{"formula": "TiAl7", "sg": "Fm-3m", "xc": "r²SCAN+D3(BJ)-ATM", "E_f [eV/atom]": -0.15}
{"formula": "HfTiAsSb", "sg": "P3m1", "case": "P3m1 order with 12% unlike pairs", "xc": "r²SCAN+rVV10", "calculated band gap Eg [eV]": 0.00}
{"formula": "CsUF6", "sg": "R-3", "xc": "optPBE-vdW", "Hill shear modulus [GPa]": 7.75, "Young's modulus (Voigt–Reuss–Hill average) [GPa]": 20.16, "elastic tensor component C11 [GPa]": 38.44, "elastic tensor component C12 [GPa]": 12.21, "elastic tensor component C13 [GPa]": 3.57, "elastic tensor component C33 [GPa]": 36.49}
{"formula": "RuRhCo6", "sg": "Pmm2", "case": "-2% biaxial strain in the (001) plane", "xc": "r²SCAN", "average DOS within approximately ±0.2 eV of the Fermi level [states/eV per atom]": 0.934, "spin polarization P close to the Fermi level [%]": -32.07, "max. atomic spin moment ms [μB]": 1.864}
{"formula": "Na3LiB4C4", "sg": "P-6m2", "xc": "PBEsol", "Hill shear modulus [GPa]": 110.0, "Young's modulus (Voigt–Reuss–Hill average) [GPa]": 262.5, "elastic tensor component C11 [GPa]": 523.2, "elastic tensor component C12 [GPa]": 78.02, "elastic tensor component C13 [GPa]": 2.94, "elastic tensor component C33 [GPa]": 215.5}
{"formula": "Ta6CrOsRu4", "sg": "Immm", "xc": "AM05", "calculated band gap Eg [eV]": 0.00}
{"formula": "zircon LuVO4", "case": "+1% uniaxial strain along [110]", "xc": "mBJ", "electron effective mass m* [m₀]": 1.69}
{"formula": "ZrW2TiC4", "sg": "C2/m", "case": "+2.4% biaxial strain in the (001) plane", "xc": "PBEsol", "volume [Å^3/atom]": 11.0}
{"formula": "C18H8N4O2", "sg": "P21/c", "case": "at 4 GPa", "xc": "MACE-MPA-0+D3(BJ) (machine-learned potential)", "remark": "without LO-TO splitting", "highest optical phonon frequency at Γ [cm^-1]": 3246}
{"formula": "cubic VN", "case": "at 4 GPa", "xc": "GFN1-xTB (tight binding)", "volume [Å^3/atom]": 8.1, "experiment": "VN (Fm-3m) at ambient pressure: volume 8.77 Å³/atom (diffraction)"}
{"formula": "LaScRh2Te2", "sg": "P-4m2", "xc": "HSE06", "remark": "doubtful: it includes the strain energy of another functional's geometry", "E_f [eV/atom]": -1.36}
{"formula": "Hf2NbS5Te", "sg": "Cm", "xc": "r²SCAN+D3(BJ)", "lattice parameter a [Å]": 18.65, "cell parameter along the b axis [Å]": 3.570, "unit cell dimension c [Å]": 6.144, "density [g cm⁻³]": 5.990, "average nearest-neighbor distance [Å]": 2.535, "angle between the a and c axes of the conventional cell [°]": 90.57}
{"formula": "TiCu5As", "sg": "P4/mmm", "xc": "HSE06", "average DOS within approximately ±0.2 eV of the Fermi level [states/eV per atom]": 0.443}
{"formula": "HfIr2NiGe2", "sg": "P-4m2", "xc": "MS1", "average DOS within approximately ±0.2 eV of the Fermi level [states/eV per atom]": 0.697}
{"formula": "InB2Al2P5", "sg": "C2221", "xc": "HSE06", "calculated Eg^dir [eV]": 1.275}
{"formula": "CoMn", "sg": "P3m1", "case": "-1.2% biaxial strain in the (10-10) plane", "xc": "MEAM (force field)", "strain energy [meV per atom]": 2.763, "mean in-plane normal stress in the tension-positive convention [GPa]": -3.234}
{"formula": "Fe2PdB2", "sg": "P4/mbm", "xc": "r²SCAN", "remark": "doubtful", "E_f [eV/atom]": -0.06}
{"formula": "HfZrIr6B", "sg": "F-43m", "xc": "r²SCAN", "volume [Å^3/atom]": 14.6}
{"formula": "Lu2S3", "sg": "Pnma", "case": "on the lattice of Bi2S3", "xc": "r²SCAN+D3(BJ)", "electron effective mass m* [m₀]": 0.81}
{"formula": "Cu4Al2InBS8", "sg": "C2", "case": "+1% biaxial strain in the (001) plane", "xc": "PBEsol", "orientationally averaged effective hole mass (harmonic average) [m₀]": 0.747, "strain energy [meV per atom]": 1.615, "mean in-plane normal stress in the tension-positive convention [GPa]": 1.578}
{"formula": "C4Se6", "sg": "P21/c", "xc": "rVV10", "lowest optical-branch frequency at the BZ center (negative for an imaginary mode) [cm^-1]": 36.91}
{"formula": "Ti4CoNiAl5", "sg": "Pm", "case": "-1% biaxial strain in the (010) plane", "xc": "r²SCAN", "average DOS within approximately ±0.4 eV of the Fermi level [states/eV per atom]": 0.543, "strain energy [meV per atom]": 2.418, "mean in-plane normal stress in the tension-positive convention [GPa]": -2.611}
{"formula": "Ru7Co", "sg": "R-3m", "xc": "r²SCAN", "average DOS within approximately ±0.2 eV of the Fermi level [states/eV per atom]": 1.182, "spin polarization P close to the Fermi level [%]": 14.33, "max. atomic spin moment ms [μB]": 2.155}
{"formula": "Ca2Pt2Ga", "sg": "Immm", "xc": "r²SCAN", "Debye characteristic temperature from elastic data [K]": 257.5}
{"formula": "CoSi2", "sg": "I4/mcm", "xc": "PET-OMat-S (machine-learned potential)", "volume [Å^3/atom]": 12.2, "experiment": "CoSi2 (Fm-3m): volume 12.87 Å³/atom (diffraction)"}
{"formula": "In6AlP3As4", "sg": "R3m", "case": "at 3 GPa", "xc": "r²SCAN", "volume [Å^3/atom]": 20.6}
{"formula": "LuPO4", "sg": "P4/nbm", "xc": "PBEsol", "volume [Å^3/atom]": 10.4, "experiment": "LuPO4 (I41/amd): volume 11.44 Å³/atom (298 K, diffraction)"}
{"formula": "BiNbO4", "sg": "Cmc21", "case": "+2% uniaxial strain along [100]", "xc": "PBEsol", "remark": "doubtful", "electron effective mass m* [m₀]": 0.75}
{"formula": "MgNiC2O6", "sg": "R-3", "xc": "PBEsol", "Hill shear modulus [GPa]": 70.45, "Young's modulus (Voigt–Reuss–Hill average) [GPa]": 178.5, "elastic tensor component C11 [GPa]": 279.8, "elastic tensor component C12 [GPa]": 91.60, "elastic tensor component C13 [GPa]": 73.90, "elastic tensor component C33 [GPa]": 159.4}
{"formula": "chalcopyrite AgInSe2", "sg": "I-42d", "case": "+1% biaxial strain in the (110) plane", "xc": "r²SCAN", "strain energy [meV per atom]": 1.225, "mean in-plane normal stress in the tension-positive convention [GPa]": 0.719}
{"formula": "CsRbK2Ca4Bi4", "sg": "I4mm", "case": "on the lattice of CsRbK2Ca4Sb4", "xc": "SCAN0", "calculated band gap Eg [eV]": 2.31}
{"formula": "Zr5Au3", "sg": "P4/mmm", "xc": "MACE-MPA-0 (machine-learned potential)", "Hill shear modulus [GPa]": 35.40, "Young's modulus (Voigt–Reuss–Hill average) [GPa]": 96.91, "elastic tensor component C11 [GPa]": 185.9, "elastic tensor component C12 [GPa]": 98.89, "elastic tensor component C13 [GPa]": 117.8, "elastic tensor component C33 [GPa]": 117.7}